| compound | symmetry | functional | remark | result | observed |
|---|---|---|---|---|---|
| tetragonal cadmium cobalt oxide CdCo3O4 | P-4m2 | PBE | not the ground state | crystal density 5.754 g/cm3; avg. NN distance rNN 1.994 Å; a 3.332 Å; unit cell dimension c 9.180 Å; Co-site bond length averaged over the 4 nearest neighbours 1.960 Å | - |
| monoclinic copper iron iodide CuFeI4 | Cm | LDA | doubtful | Hill shear modulus 12.75 GPa; polycrystalline Young's modulus (Hill) 33.27 GPa; Poisson's ratio (Hill) 0.304 | - |
| MnFe5Sn2Ge2 | Cm | revTPSS | - | magnetic moment 1.1 μB per atom | - |
| monoclinic tin titanium molybdenum selenide SnTiMoSe6 | Cm | PBEsol | doubtful | electronic density of states near the Fermi level (within about 0.2 eV) 0.443 states/eV per atom | - |
| GeTiO3 | Pm-3m | mBJ | - | directionally averaged hole effective mass (harmonic mean) 0.508 m0 | - |
| CdZn3SSe3 | R3m | PBE0@PBE | - | calculated bandgap 3.0 eV | - |
| trigonal tantalum molybdenum nitride TaMoN | P3m1 | TPSS | - | volume 13 Å³ per atom | TaMoN (P4/nmm): volume 12.34 Å³/atom (diffraction) |
| tetragonal indium gallium telluride In3GaTe4 | I-42m | r2SCAN | - | lowest ω_opt(Γ) (< 0 if imaginary) -35.64 cm-1 | - |